DFT results

Compound  Space group  System  Functional  Remark  Calculated VBM–CBM gap [eV]  measured
ordered chalcopyrite SnZnP2  -  biaxially strained by +1% in the (001) plane  HSE  -  1.66  SnZnP2 (chalcopyrite, I-42d): band gap 1.45 eV (300 K, direct, undoped)
CdCu2SiS2Te2  C2  uniaxial strain ∥ [001]: +1%  HSE  -  1.64  -
NbAu3Se3Te  R3m  -  HSE  -  1.45  -
Pd2MgCaGe2  P-3m1  -  r²SCAN  -  0.00  -
AlGaLa  C2/m  -  HSE  -  0.00  -
Lu4PbBaO8  Amm2  -  DD-PBE0  -  4.59  -
LaHfN2I  P21/m  at 2 GPa  HSE  -  2.84  -
VLiBeO4  I-4  biaxially strained by +2.25% in the (100) plane, cell otherwise fixed  MN15-L  -  4.49  -
NbIrCo4  F-43m  -  HSE  -  0.00  -
Rb3Cs3H3BrCl2  Cm  -  r²SCAN+D3(BJ)-ATM  -  3.65  -
MgPb4Te4Se  C2/m  -  HSE  -  1.20  -
Ni2V2CaBaSb4  C222  -  r²SCAN+rVV10  -  0.00  -
layered perovskite MnRb2F4  -  -  HSE12  not the ground state  4.65  -
Mo2CaSrO8  I-4  -  GGA-PBEsol  -  3.54  -
InHg2CuSe4  I-4  biaxially strained by -0.5% in the (001) plane  HISS  -  0.73  -
rock salt MgS  Fm-3m  -  PBEsol+D3(BJ)  -  2.74  -
CuBS2  P21  -  HSE  -  1.83  CuBS2 (I-42d): band gap 3.61 eV (powder, UV-Vis diffuse reflectance)
Ru3Si  P4/mmm  -  PBEsol+DMFT  -  0.00  -
Zn3MgSe3Te  P3m1  -  HSE  -  1.51  -
cinnabar (HgS)  P3221  -4.5% biaxial strain in the (10-10) plane  rev-vdW-DF2  doubtful: two programs disagree under rev-vdW-DF2  1.09  unstrained HgS (red HgS, P3121): band gap 2.1 eV
SnIn2ZnN4  Pmm2  -  HSE  -  0.30  -
TiNbP2  P-3m1  -  MS2  -  0.00  -
Pt3Ir5  P4/mmm  at 7.5 gigapascals  HSE  -  0.00  -
ZnMgO2  Cmmm  biaxially strained by -0.75% in the (001) plane  r²SCAN0  -  4.78  Mg0.5Zn0.5O (alloy): band gap 4.5 eV (film, metastable solid solution)